MgPd2Sb (Fm-3m): calculated and measured properties

### Debye temperature
| source | value | notes |
|---|---|---|
| r2SCAN | 245 K | calculated |
| experiment | 250 K | polycrystal, calorimetric, T³ term of heat capacity below 3 K |
| experiment | 201 K | full Heusler (MnCu2Al type), ceramic, calorimetric, low-temperature heat capacity |

### Electron-phonon coupling
| source | value | notes |
|---|---|---|
| PBEsol + spin-orbit coupling | 0.68 | calculated |
| linear response in r2SCAN | 0.8 | calculated |
| r2SCAN | 0.8 | calculated |
| experiment | 0.56 | full Heusler (MnCu2Al type), ceramic, by McMillan's formula, heat capacity with inverted McMillan formula |
| experiment | 0.53 | polycrystal, by McMillan's formula, inverted McMillan formula |

### Lattice constant a
| source | value | notes |
|---|---|---|
| r2SCAN | 6.489 Å | calculated |
| experiment | 6.452 Å | full Heusler (MnCu2Al type), 300 K, powder XRD |